Simulation summary

LDA predicts that LiBiTe2 (space group R-3m) has an incompressibility of 38 GPa. GGA-PBEsol predicts that 15R-SiC (space group R3m) (-0.8% uniaxial strain along [11-20]) has an energy difference ΔE with respect to the unstrained lattice of 0.974 meV per atom and a tension-positive uniaxial stress of -3.795 GPa. r2SCAN+rVV10 predicts that InZnNi₂Pt₂Sc₂ (space group P-4m2) has a heat of formation of -0.72 eV per atom. HSE predicts that Co₂NbZr₂ (space group Immm) ((001) plane strained biaxially by +3.6%) has a calculated band-gap energy of 0.00 eV. TASK predicts that FeCaOS (space group P2₁) ((100) plane strained biaxially by +2.4%) has a calculated band-gap energy of 1.20 eV. When unstrained FeCaOS (polar hexagonal layered, CaZnOS type, P63mc) is measured, the band gap is 1.43 eV (powder, diffuse reflectance UV-visible spectroscopy). GGA-PBEsol gives Zr₂La₂O₅Te₂ (space group I4/mmm) a minimum optical phonon frequency ω_min at the Γ point (imaginary modes negative) of 43.15 1/cm. LDA gives ordered Al₀.₂₅In₀.₇₅Se (space group Pm-3m) a volume of 22.9 Å³/atom. HISS+SOC gives Al2Te2ClBr (space group Cm) a calculated band-gap energy of 3.16 eV. LDA gives InSnRbBr₄Cl₂ (space group C2) ((001) plane strained biaxially by -2.4%, remaining dimensions unchanged) an energy difference ΔE with respect to the unstrained lattice of 6.213 meV per atom and a ⟨σ∥⟩ (tension positive) of -1.278 GPa. r²SCAN gives ordered Mg₀.₇₅Zn₀.₂₅O (space group Pm-3m) (-1.5% uniaxial deformation along [111]) a volume of 9.3 Å³/atom. vdW-DF3-opt2 predicts that MoOBr₄ (space group P1) has a volume of 25.5 Å³/atom. PET-MAD-S 1.6 (machine-learned potential) gives GaLi₂ (space group Cmcm) (+2% uniaxial deformation along [010]) a minimum optical phonon frequency ω_min at the Γ point (imaginary modes negative) of 81.28 1/cm. MACE-MPA-0 (machine-learned potential) predicts that Al₂Ga₂La (space group Fmmm) has a volume of 20.3 Å³/atom. HSE predicts that Mg₃BaSe₄ (space group P6₃/mmc) has a calculated density of 4.606 g/cm^3, an average nearest-neighbor distance ⟨dNN⟩ of 2.824 Å, an a-axis length of 4.036 Å, a c-axis lattice parameter of 26.89 Å and a ⟨d⟩ from the Mg site to its 6 NNs of 2.784 Å. HSE predicts that ZnSiO₃ (zinc metasilicate) (space group R32) has a calculated min. direct gap of 5.729 eV. r²SCAN predicts that Cd₂Ca₃As₄ (space group C2/m) (in the unit cell of Ca₃Cd₂P₄) has a density of electronic states g(E) within roughly 0.2 eV on either side of the Fermi level of 0.101 states/eV per atom. GGA-PBEsol predicts that AlAgMg₄ (space group I422) (remark: without LO-TO splitting) has a highest-frequency Γ mode without LO–TO splitting of 323 1/cm. GGA-PBEsol gives RuZnAs (space group P-62m) (remark: without LO-TO splitting) a highest-frequency Γ mode without LO–TO splitting of 284 1/cm. MS1 predicts that AgLiS (space group Pmn2₁) has a volume of 17.6 Å³/atom. r²SCAN gives WMoPd4 (space group P4/mmm) a density of electronic states g(E) within roughly 0.2 eV on either side of the Fermi level of 0.715 states/eV per atom, a Drude plasma energy ħω_p averaged over directions of 6.659 eV, an ab-plane unscreened plasma frequency of 7.252 eV, a c-axis unscreened plasma energy of 5.277 eV, a direction-averaged resistivity scaling figure of merit (ρ0λ) of 6.966 10⁻¹⁶ Ω m² and a basal-plane ρλ of 5.849 10⁻¹⁶ Ω m². HSEsol+SOC gives PtCoSi₄ (space group R-3m) a calculated band-gap energy of 0.00 eV. HSE06+BSE gives M-type lutetium orthotantalate (remark: doubtful) a binding energy of the lowest Q = 0 exciton of 0.809 eV, an optical gap (lowest bright exciton) of 5.379 eV and a BSE refractive index at 589 nm of 2.182. PET-MAD-S 1.6 (machine-learned potential) predicts that ordered Rb₀.₅K₁.₅Po (space group P-4m2) has a Hill shear modulus of 6.57 GPa, a VRH-averaged elastic modulus E of 16.67 GPa, a highest Gamma-point phonon wavenumber of the calculated cell of 143.4 1/cm, an alloy formation enthalpy from the Fm-3m parent compounds K₂Po and Rb₂Po of 6.672 meV per atom, a Voigt-Reuss-Hill Poisson ratio ν_VRH of 0.269 and a polycrystalline longitudinal sound velocity of 2.454 km/s. r²SCAN predicts that SrMg2TeO6 (space group R-3) has an electron band mass of 0.44 m_0.